Simulation summary

Task: estimate the r2SCAN+rVV10 result for Sn2CaSrTe4 [P2/m].
Answer: highest phonon frequency 192 cm-1, highest longitudinal phonon frequency at gamma 192 cm-1, mean phonon frequency 93 cm-1, Debye temperature of the mean phonon frequency 177 K, widest phonon gap 0 cm-1 and zero point energy 17.2 meV/atom

Q: What does DFT (r2SCAN) give for zinc selenide [R3m]?
A: The highest phonon frequency is 249 cm-1, the highest longitudinal phonon frequency at gamma is 249 cm-1, the mean phonon frequency is 153 cm-1, the Debye temperature of the mean phonon frequency is 294 K, the widest phonon gap is 0 cm-1 and the zero point energy is 28.5 meV/atom.
In the lab, ZnSe (F-43m) shows a Debye temperature of 276 K (calorimetric, T→0 limit from published cryogenic heat capacities). In the lab, ZnSe (zincblende, F-43m) shows a zone-centre LO phonon of 246 cm⁻¹ (infrared lattice spectra).

Q: What does r2SCAN+U give for grattarolaite (Fe3O3(PO4)) [R3m]?
A: The highest phonon frequency is 1143 cm-1, the highest longitudinal phonon frequency at gamma is 1143 cm-1, the mean phonon frequency is 433 cm-1, the Debye temperature of the mean phonon frequency is 832 K, the widest phonon gap is 195 cm-1 and the zero point energy is 80.6 meV/atom.

Task: estimate the r2SCAN+rVV10 result for HfP2S8 [P-4n2].
Answer: highest phonon frequency 666 cm-1, highest longitudinal phonon frequency at gamma 665 cm-1, mean phonon frequency 269 cm-1, Debye temperature of the mean phonon frequency 516 K, widest phonon gap 70 cm-1 and zero point energy 50.0 meV/atom

Q: What does DFT (r2SCAN) give for VNa3OS3 [Cmc21]?
A: The highest phonon frequency is 917 cm-1, the highest longitudinal phonon frequency at gamma is 917 cm-1, the mean phonon frequency is 234 cm-1, the Debye temperature of the mean phonon frequency is 449 K, the widest phonon gap is 351 cm-1 and the zero point energy is 43.6 meV/atom.

Task: estimate the DFT (r2SCAN) result for CuBa2O2Cl [R-3m].
Answer: highest phonon frequency 683 cm-1, highest longitudinal phonon frequency at gamma 683 cm-1, mean phonon frequency 203 cm-1, Debye temperature of the mean phonon frequency 390 K, widest phonon gap 209 cm-1 and zero point energy 37.8 meV/atom

Q: What does r2SCAN+rVV10 give for Bi2TeS2 [R3m]?
A: The highest phonon frequency is 250 cm-1, the highest longitudinal phonon frequency at gamma is 245 cm-1, the mean phonon frequency is 121 cm-1, the Debye temperature of the mean phonon frequency is 232 K, the widest phonon gap is 0 cm-1 and the zero point energy is 22.5 meV/atom.

Task: estimate the DFT (r2SCAN) result for Na2HPO4·H2O [P-1].
Answer: highest phonon frequency 3517 cm-1, highest longitudinal phonon frequency at gamma 3517 cm-1, mean phonon frequency 762 cm-1, Debye temperature of the mean phonon frequency 1462 K, widest phonon gap 1319 cm-1 and zero point energy 141.8 meV/atom

Q: What does DFT (r2SCAN) give for MgCa2TeO6 [P21/c]?
A: The highest phonon frequency is 763 cm-1, the highest longitudinal phonon frequency at gamma is 763 cm-1, the mean phonon frequency is 368 cm-1, the Debye temperature of the mean phonon frequency is 706 K, the widest phonon gap is 52 cm-1 and the zero point energy is 68.4 meV/atom.

Task: estimate the DFT (r2SCAN) result for SrBiVO5 [P-1].
Answer: highest phonon frequency 917 cm-1, highest longitudinal phonon frequency at gamma 917 cm-1, mean phonon frequency 335 cm-1, Debye temperature of the mean phonon frequency 643 K, widest phonon gap 158 cm-1 and zero point energy 62.3 meV/atom

Task: estimate the r2SCAN+rVV10 result for ilmenite-type SnTiO3 [R-3].
Answer: highest phonon frequency 741 cm-1, highest longitudinal phonon frequency at gamma 741 cm-1, mean phonon frequency 343 cm-1, Debye temperature of the mean phonon frequency 658 K, widest phonon gap 0 cm-1 and zero point energy 63.8 meV/atom

Task: estimate the r2SCAN+rVV10 result for delta-gallium selenide [P63mc].
Answer: highest phonon frequency 310 cm-1, mean phonon frequency 163 cm-1, Debye temperature of the mean phonon frequency 313 K, widest phonon gap 45 cm-1, zero point energy 30.4 meV/atom and isochoric specific heat at 298 K 0.315 J/(g K)
In the lab, GaSe (hexagonal, P63/mmc) shows a Debye temperature of 190 K (at 0 K).

Q: What does DFT (r2SCAN) give for K2H2Se [C2/c] (remark: has imaginary modes)?
A: The highest phonon frequency is 4243 cm-1.

Task: estimate the r2SCAN+U+rVV10 result for cobalt(II) fluorosulfate [P-3].
Answer: highest phonon frequency 1345 cm-1, highest longitudinal phonon frequency at gamma 1345 cm-1, mean phonon frequency 499 cm-1, Debye temperature of the mean phonon frequency 957 K, widest phonon gap 219 cm-1 and zero point energy 92.8 meV/atom

Q: What does DFT (r2SCAN) give for HfEuS3 [Pnma] (remark: may be too low, without LO-TO splitting)?
A: The highest phonon frequency is 411 cm-1.

Q: What does DFT (r2SCAN) give for hafnium disulfide [P21/m]?
A: The highest phonon frequency is 370 cm-1, the highest longitudinal phonon frequency at gamma is 368 cm-1, the mean phonon frequency is 217 cm-1, the Debye temperature of the mean phonon frequency is 417 K, the widest phonon gap is 59 cm-1 and the zero point energy is 40.4 meV/atom.

Task: estimate the r2SCAN+rVV10 result for niobium trisulfide-I [P-1].
Answer: highest phonon frequency 590 cm-1, highest longitudinal phonon frequency at gamma 581 cm-1, mean phonon frequency 267 cm-1, Debye temperature of the mean phonon frequency 513 K, widest phonon gap 163 cm-1 and zero point energy 49.7 meV/atom

Q: What does r2SCAN+rVV10 give for MgK4Br6 [R-3c]?
A: The highest phonon frequency is 251 cm-1, the highest longitudinal phonon frequency at gamma is 251 cm-1, the mean phonon frequency is 107 cm-1, the Debye temperature of the mean phonon frequency is 205 K, the widest phonon gap is 27 cm-1 and the zero point energy is 19.9 meV/atom.

Task: estimate the DFT (r2SCAN) result for PbAgEr [P-62m] (remark: may be too low, without LO-TO splitting).
Answer: highest phonon frequency 154 cm-1

Q: What does DFT (r2SCAN) give for tetragonal copper(I) sulfide?
A: The highest phonon frequency is 326 cm-1, the highest longitudinal phonon frequency at gamma is 326 cm-1, the mean phonon frequency is 169 cm-1, the Debye temperature of the mean phonon frequency is 325 K, the widest phonon gap is 25 cm-1 and the zero point energy is 31.5 meV/atom.
In the lab, Cu2S (phase not stated) shows a Debye temperature of 145 K.

Task: estimate the DFT (r2SCAN) result for magnesium hydrogen sulfate [P21/c].
Answer: highest phonon frequency 3358 cm-1, highest longitudinal phonon frequency at gamma 3358 cm-1, mean phonon frequency 701 cm-1, Debye temperature of the mean phonon frequency 1344 K, widest phonon gap 1905 cm-1 and zero point energy 130.3 meV/atom

Task: estimate the r2SCAN+rVV10 result for SmKSe2 [R-3m].
Answer: highest phonon frequency 208 cm-1, highest longitudinal phonon frequency at gamma 208 cm-1, mean phonon frequency 123 cm-1, Debye temperature of the mean phonon frequency 235 K, widest phonon gap 0 cm-1 and zero point energy 22.8 meV/atom

Q: What does DFT (r2SCAN) give for Hf4Ca4O11 [Pm]?
A: The highest phonon frequency is 791 cm-1, the mean phonon frequency is 308 cm-1, the Debye temperature of the mean phonon frequency is 591 K, the widest phonon gap is 39 cm-1, the zero point energy is 57.3 meV/atom and the isochoric specific heat at 298 K is 0.367 J/(g K).

Task: estimate the DFT (r2SCAN) result for Sr3BaGe2 [Pmc21].
Answer: highest phonon frequency 166 cm-1, highest longitudinal phonon frequency at gamma 166 cm-1, mean phonon frequency 96 cm-1, Debye temperature of the mean phonon frequency 184 K, widest phonon gap 0 cm-1 and zero point energy 17.9 meV/atom